{"compound": "hexagonal NbHfN2", "space_group": "#187", "system": "1 + 1 superlattice", "method": "PET-OMat-S (machine-learned potential)", "bulk modulus [GPa]": 288}
{"compound": "monoclinic Sn2Sr2AsP", "space_group": "#6", "method": "HSE06", "volume [Å³ per atom]": 28.4}
{"compound": "AgZnVO4", "space_group": "I-4", "system": "+1.6% biaxial strain in the (100) plane, other dimensions held", "method": "PBEsol", "lowest optical phonon at the zone centre (negative if imaginary) [cm⁻¹]": 51.85}
{"compound": "tetragonal Al4Co6NbTa", "space_group": "#139", "method": "r2SCAN+rVV10", "density of states within about 0.4 eV of the Fermi level [states/eV per atom]": 0.499, "energy of mixing from NbCo3Al2 and TaCo3Al2 in the P4/mmm structure [meV/atom]": 0.359}
{"compound": "orthorhombic AgLaCaSeTe2", "space_group": "#63", "system": "on the lattice of SrLaAgSeTe2", "method": "PET-OMat-S (machine-learned potential)", "remark": "without LO-TO splitting", "highest zone-center phonon [cm⁻¹]": 149}
{"compound": "Ag2ZnIn", "space_group": "Cmmm", "method": "BEEF-vdW", "lowest optical phonon at the zone centre (negative if imaginary) [cm⁻¹]": 15.84}
{"compound": "orthorhombic Hg2BeTe3", "space_group": "#36", "method": "PBEsol", "lowest optical phonon at the zone centre (negative if imaginary) [cm⁻¹]": 23.62}
{"compound": "Mg3NiO4", "space_group": "Pm-3m", "system": "+3% uniaxial strain along [110], other dimensions held", "method": "HSE06", "calculated band gap [eV]": 4.98}
{"compound": "NbTa3", "space_group": "P42/mmc", "method": "PBEsol", "elastic constant C33 [GPa]": 267.2, "elastic constant C44 [GPa]": 45.75, "Poisson's ratio (Hill average)": 0.375, "longitudinal speed of sound in a polycrystal [km/s]": 4.301, "transverse speed of sound in a polycrystal [km/s]": 1.922, "elastic Debye temperature [K]": 246.0, "measured": "Nb0.25Ta0.75 (alloy, Im-3m): Debye temperature = 260 K"}
{"compound": "rhombohedral InHgPTe", "space_group": "#160", "method": "PBEsol", "remark": "without LO-TO splitting", "highest zone-center phonon [cm⁻¹]": 291}
{"compound": "tetragonal CuNa2LiO2", "space_group": "#139", "method": "PBEsol", "calculated band gap [eV]": 1.68}
{"compound": "tetragonal calcium sulphate (CaSO4)", "space_group": "#141", "method": "PBEsol", "calculated smallest direct gap [eV]": 5.954}
{"compound": "hexagonal SnCuNb", "space_group": "#194", "method": "PBEsol", "bulk modulus [GPa]": 155}
{"compound": "tetragonal Ca2HFCl2", "space_group": "#115", "method": "optPBE-vdW", "calculated smallest direct gap [eV]": 4.488}
{"compound": "monoclinic Y5P", "space_group": "#12", "method": "r2SCAN", "volume [Å³ per atom]": 31.2}
{"compound": "trigonal InB3P3Sb", "space_group": "#156", "method": "SevenNet-0 (machine-learned potential)", "elastic constant C44 [GPa]": 22.70, "Poisson's ratio (Hill average)": 0.343, "Vickers hardness (empirical estimate) [GPa]": 4.481, "longitudinal speed of sound in a polycrystal [km/s]": 5.153, "transverse speed of sound in a polycrystal [km/s]": 2.522, "elastic Debye temperature [K]": 334.0}
{"compound": "tetragonal Ga2NiPd", "space_group": "#123", "method": "HSE06", "calculated band gap [eV]": 0.00}
{"compound": "cubic GaAuLi2", "space_group": "#216", "method": "r2SCAN", "density of states within about 0.2 eV of the Fermi level [states/eV per atom]": 0.284, "mean Fermi velocity [10⁵ m/s]": 10.83, "Drude plasma energy (mean over directions) [eV]": 7.845, "resistivity times mean free path, ρλ (mean over directions) [10⁻¹⁶ Ω m²]": 8.976}
{"compound": "hexagonal Nb2BP", "space_group": "#194", "method": "r2SCAN+SOC", "volume [Å³ per atom]": 14.2}
{"compound": "monoclinic strontium tetrasulfide (SrS4)", "space_group": "#10", "method": "TM", "remark": "doubtful", "density of states within about 0.2 eV of the Fermi level [states/eV per atom]": 0.450}
{"compound": "Mg3RhAg2", "space_group": "P4/mmm", "method": "optPBE-vdW", "formation energy [eV per atom]": -0.36}
{"compound": "tetragonal NbTiSi2As2", "space_group": "#99", "method": "WC", "formation energy [eV per atom]": -0.69}
{"compound": "tetragonal AlNi6Ta", "space_group": "#123", "method": "r2SCAN", "remark": "without LO-TO splitting", "highest zone-center phonon [cm⁻¹]": 331}
{"compound": "tetragonal Mn2V", "space_group": "#139", "method": "HSE06", "elastic constant C13 [GPa]": 135.2, "elastic constant C33 [GPa]": 541.9, "elastic constant C44 [GPa]": 134.8, "Poisson's ratio (Hill average)": 0.252, "longitudinal speed of sound in a polycrystal [km/s]": 7.662, "transverse speed of sound in a polycrystal [km/s]": 4.410}
{"compound": "tetragonal Pd2LaMg", "space_group": "#123", "method": "PBEsol", "remark": "doubtful", "density of states within about 0.2 eV of the Fermi level [states/eV per atom]": 0.441}
{"compound": "orthorhombic cobalt monoboride (CoB)", "space_group": "#62", "system": "+0.8% biaxial strain in the (001) plane", "method": "PBEsol", "volume [Å³ per atom]": 7.6, "measured": "unstrained CoB (Pnma): volume = 7.86 Å³/atom (diffraction)"}
{"compound": "trigonal AlGaSc2N4", "space_group": "#156", "method": "HSE06", "remark": "without LO-TO splitting", "highest zone-center phonon [cm⁻¹]": 769}
{"compound": "RbIF2", "space_group": "P63/mmc", "system": "on the lattice of CsIF2", "method": "PBEsol", "remark": "without LO-TO splitting", "highest zone-center phonon [cm⁻¹]": 454}
{"compound": "tetragonal Tl2AgAsS2", "space_group": "#119", "system": "at 1 GPa", "method": "B1WC", "remark": "doubtful: the k-mesh, or the interpolation on it, may be too coarse", "calculated smallest direct gap [eV]": 0.275}
{"compound": "tetragonal CuMgP", "space_group": "#129", "method": "HLE17", "hole mass (harmonic mean over directions) [m_e]": 0.217}
{"compound": "cubic PdNa2H6", "space_group": "#225", "method": "MS0", "volume [Å³ per atom]": 10.5}
{"compound": "MgZnS2", "space_group": "Pna21", "system": "+0.5% biaxial strain in the (001) plane", "method": "r2SCAN", "static dielectric constant": 7.4}